First-principles data

chalcopyrite ZnSiP2 in I-42d, (110) surface, 9.5 Å film | DFT-LDA | ionization potential: 5.76 eV
zinc silicon nitride (11-20) in P3m1, 13.8 Å film | GGA-PBE | ionization potential: 4.95 eV
AlBN2 (11-20) in P3m1, 5.7 Å film | GGA-PBEsol | ionization potential: 5.13 eV
Rh2O3(II)-type indium oxide (100), 4.0 Å film | vdW-DF-C09 | ionization potential: 6.06 eV [measured: In2O3 (Ia-3): ionisation energy = 8.15 eV]
CdMnBrCl3, sheet | WC (remark: doubtful) | ionization potential: 6.24 eV
layered alpha-lithium aluminate (11-20), 4.2 Å film | r²SCAN+D4 | ionization potential: 5.47 eV
ordered PtSTe0.75Se0.25, 2D sheet | HSE06@PBE (remark: doubtful) | ionization potential: 6.59 eV
ordered GeS0.5Se0.5 in Pmc21, 2D sheet, 3 layers | HSE (remark: doubtful) | ionization potential: 4.84 eV [measured: GeS0.5Se0.5 (alloy, Pnma): ionisation energy = 5.6 eV (XPS)]
Hf3Se5Te, sheet | r²SCAN | ionization potential: 5.41 eV
CGe2Si3 (11-20) in P3m1, 3.6 Å film | GGA-PBE | ionization potential: 4.74 eV
BN in P-6m2, sheet, 1 layer | r²SCAN+rVV10 | ionization potential: 6.04 eV
diaspore (AlHO2), (010) surface plane, 7.1 Å film | GGA-PBEsol | ionization potential: 6.54 eV
ordered Mg0.5Zn0.5O (11-20) in P3m1, 6.5 Å film | HSE | ionization potential: 6.84 eV
barium orthostannate (001) in I4/mmm, 13.4 Å film | HSE06@PBE | ionization potential: 4.95 eV
Ge3SSeTe (010) in Cm, 6.0 Å film | DFT-LDA | ionization potential: 5.26 eV
tetragonal hafnium oxide (100), 7.2 Å film | HSE06@PBE | ionization potential: 7.10 eV
In2Hf2O7 (indium hafnium oxide) in C2/m, (010) surface plane, 9.0 Å film | GGA-PBE | ionization potential: 7.07 eV
GeBiSbTe4, sheet | GGA-PBE | ionization potential: 5.09 eV
MoSSe in P-3m1, 2D sheet, 4 layers | r²SCAN+rVV10 | ionization potential: 5.52 eV
LiMgH3 (lithium magnesium hydride) in R3c, (11-20) surface plane, 5.0 Å film | PBE+D3 | ionization potential: 5.36 eV
BiSbSeS2, sheet | GGA-PBEsol | ionization potential: 6.02 eV
In3AsSb2 in I-4m2, (100) surface, 9.2 Å film | LAK | ionization potential: 4.81 eV
rutile-type zirconia (001), 4.8 Å film | HSE06@PBE | ionization potential: 5.90 eV
ilmenite nickel titanate (0001) in R-3, 9.2 Å film | GGA-PBE | ionization potential: 5.33 eV